Computed values

At the HSE06+D3(BJ) level, the (10-10) face of alpha-quartz silicon(IV) oxide (space group P3121) (5.7 Å thick film) shows a calculated energy band gap of 5.14 eV. As measured, bulk SiO2 (quartz, P3121) has a band gap of 9.0 eV (approximate). According to vdW-DF-cx, a sheet of 1T-PtSe2 (space group P-3m1) (3 layers) (remark: doubtful) has a density of electronic states g(E) within roughly 0.2 eV on either side of the Fermi level of 0.182 states/eV per atom. According to DFT-PBE, the (10-10) face of BaCP2 (space group R-3m) (9.0 Å thick film) has a VBM depth below vacuum of 4.24 eV. According to DFT-PBEsol, CoCuSi2 (cobalt copper silicide) (space group Pmn21) (remark: doubtful: it includes the strain energy of another functional's geometry) has a formation enthalpy of -0.28 eV/atom. At the DFT-PBEsol level, the (111) face of bcc elemental iron (space group Im-3m) (8.1 Å thick film) shows an electron work function of 4.00 eV. As measured, the (111) surface of Fe (Im-3m) has a work function of 4.81 eV ((111) face). According to DFT-PBEsol, a neutral Si vacancy in C54 TiSi2 (space group Fddd) (36-atom cell) has a density of electronic states g(E) within roughly 0.4 eV on either side of the Fermi level of 0.446 states/eV per atom. At the vdW-DF-cx level, the (101) surface of Na2Au (space group I4/mcm) (8.7 Å film) (remark: doubtful: it includes the strain energy of another functional's geometry) shows a surface formation energy of 0.54 J/m². According to DFT-r2SCAN, a neutral Zn vacancy (site 2 of 3) in Mg2Zn3O5 (space group Cm) (30-atom cell) has a total spin moment per cell of 2 Bohr magnetons and a highest spin moment of any atom of 0.297 Bohr magnetons. At the DFT-PBEsol level, the (110) face of zincblende gallium mononitride (11.3 Å thick film) shows a VBM depth below vacuum of 5.82 eV. In experiments on GaN (P63mc), the ionisation energy is 7.5 eV (p-type; sum of electron affinity and band gap). At the DFT-r2SCAN level, CsHgBr3 (space group P63/mmc) shows a calculated energy band gap of 1.96 eV. Experiment gives CsHgBr3 (trigonal noncentrosymmetric, P32) a band gap of 3.0 eV (powder, UV-vis diffuse reflectance). At the DFT-PBEsol level, AgInFe4O8 (silver indium iron oxide) (space group I-4m2) shows a calculated energy separation between the highest filled and lowest empty states of 0.000 eV. At the DFT-PBEsol level, chalcopyrite cadmium germanium diarsenide shows a mean atomic volume of 25.0 Å³ per atom. According to PET-OMat-S (machine-learned potential), a silver-on-magnesium substitution (site 2 of 2) in ordered Mg0.8Zn0.2O (space group R-3m) (1-in-16 replacement) has a substitutional energy of 6.28 eV. According to PET-OMat-S (machine-learned potential), a bromine-on-sulfur substitution in ordered LaSbTe0.5S0.5 (space group P4/nmm) (1-in-4 replacement) has a substitutional energy of 0.30 eV. At the PBE+D3(BJ) level, ordered In0.5Ga0.5S0.75Se0.25 (space group Pm) shows a harmonic mean of the directional hole effective masses of 0.554 m0. At the r²SCAN+D3(BJ) level, an atomically thin sheet of alpha-titanous chloride (space group R-3) (2L) shows a mean nearest-neighbour distance of 2.417 angstrom, a vertical height h between the lowest and highest atoms of 8.630 angstrom and an average spacing between neighboring layers of 5.851 angstrom. According to DFT-PBE, the (010) face of intermetallic VMo4 (space group Fmmm) (8.9 Å thick film) has an electron work function of 4.58 eV. According to PET-OMat-S+D3(BJ) (machine-learned potential), a neutral scandium-site vacancy (site 2 of 2) in ordered Sc0.75In0.25N (space group Cmmm) (32-site supercell, all Δμ = 0 relative to the elemental phases) has an E_f of 9.42 eV. At the DFT (LDA) level, the (010) face of ordered Al0.5Ga0.5As (space group Cm) (17.9 Å thick film) shows a mean nearest-neighbour distance of 2.424 angstrom, a slab thickness between the outermost nuclei of 16.31 angstrom and a shortest interatomic distance of 2.387 angstrom. At the PET-OMat-S (machine-learned potential) level, intermetallic FeCoNi (space group I4mm) shows a mean atomic volume of 11.1 Å³ per atom. At the DFT-PBEsol level, a sulfur-on-nitrogen substitution in rocksalt zirconium(III) nitride (1-in-16 replacement) shows a unit cell dimension a of 4.589 angstrom, an average distance from the dopant site to its 6 nearest neighbors of 2.460 angstrom and a ΔV/V (per-atom volumes) of 3.013 %. At the DFT-r2SCAN level, the (11-20) face of intermetallic RuNiAl6 (space group P-6m2) (8.4 Å thick film) shows a density of electronic states g(E) within roughly 0.2 eV on either side of the Fermi level of 0.294 states/eV per atom. At the DFT-r2SCAN level, ordered Si0.5Sn0.25Ge0.25 (space group Pmm2) shows a unit cell dimension a of 4.085 angstrom, a b lattice parameter of 12.31 angstrom and a c-axis length of 5.757 angstrom. At the DFT-PBEsol level, ordered Hf0.5Ti0.5O2 (space group P2/c) shows a formation enthalpy of -3.39 eV/atom. As measured, HfTiO4 (orthorhombic alpha-PbO2 type, disordered, Pbcn) has a formation enthalpy of -2034 kJ/mol (powder, 298 K, oxide-melt solution calorimetry with tabulated oxide enthalpies).